beta-tin-type InSb (space group I-4m2), (100) surface, 17.4 Å film by DFT-LDA => density of states within about 0.2 eV of the Fermi level 0.416 states/eV per atom
(100) orthorhombic SnGeSi surface (space group Imm2), 8.2 Å film, hydrogen-capped by DFT (PBE) => electron affinity 3.54 eV
orthorhombic Co3NiB2 (space group Cmmm) by rVV10 => density of states within about 0.4 eV of the Fermi level 0.979 states/eV per atom, spin polarisation near the Fermi level -41.02 %, largest spin moment on one atom 0.961 μB
LaSe, (110) film, about 8 Å thick, with Pb for the outermost La by DFT (PBEsol) => work function 3.68 eV
(001) monoclinic CoNiSi2 surface (space group P2_1), 13.3 Å film by DFT (PBE) => density of states within about 0.2 eV of the Fermi level 0.481 states/eV per atom
monoclinic Zr3CN2 (space group P2_1/m) by r2SCAN meta-GGA => density 6.990 g/cm³, mean distance to the nearest neighbour 2.293 Å, lattice constant a 5.679 Å, lattice constant b 3.275 Å, lattice constant c 8.014 Å, β of the conventional cell 90.03 °
chalcopyrite copper gallium sulfide, substitutional lead impurity at the copper site, 1 in 8 by DFT (PBEsol) => lattice constant a 5.381 Å, lattice constant c 10.68 Å, mean distance from the doped site to its 4 nearest neighbours 2.738 Å, change in volume per atom 5.803 %
Ta (space group Im-3m), Zr substituting for Ta, 1 in 32 by DFT (PBE) => lattice constant a 3.327 Å, mean distance from the doped site to its 8 nearest neighbours 2.926 Å, change in volume per atom 0.618 %
InBr (space group Cmcm), sheet, 1 layer by vdW-DF2 => calculated band gap 2.69 eV; vs expt.: bulk InBr (Cmcm): band gap = 2.13 eV (single crystal, 2 K, wavelength-modulated absorption)
monoclinic ordered Sn0.4Ge0.6 (space group Cm), substitutional arsenic impurity at the germanium site (site 6 of 6), 1 in 18 by PET-OMat-S (machine-learned potential) => substitution energy 0.04 eV
Cd2ZnSeTe2 (space group Imm2), (010) surface, 6.6 Å film by DFT (PBEsol) => calculated smallest direct gap 1.151 eV
tetragonal ordered AlAs0.5P0.5 (space group P-4m2) by MS2 => energy of mixing from AlAs and AlP in the F-43m structure 8.021 meV/atom
rhombohedral InGaO3 (space group R32), neutral indium-on-gallium antisite defect, 40-atom cell by DFT (PBEsol) => calculated widest gap near the Fermi level 1.244 eV, calculated gap between filled and empty levels 1.244 eV; vs expt.: undoped InGaO3 (β-Ga2O3 type, C2/m): band gap = 3.3 eV (approximate)
(001) CrB-type nickel monoboride surface, 7.4 Å film by DFT (PBEsol) => surface energy 2.85 J/m²
trigonal yttrium monobromide (YBr) (space group P-3m1), free-standing 2D crystal, 3 layers by DFT-LDA => work function 4.74 eV
In4Ga2PNAs4 (space group C222) by DFT (PBE) => lattice constant a 5.805 Å, lattice constant b 17.43 Å, lattice constant c 5.811 Å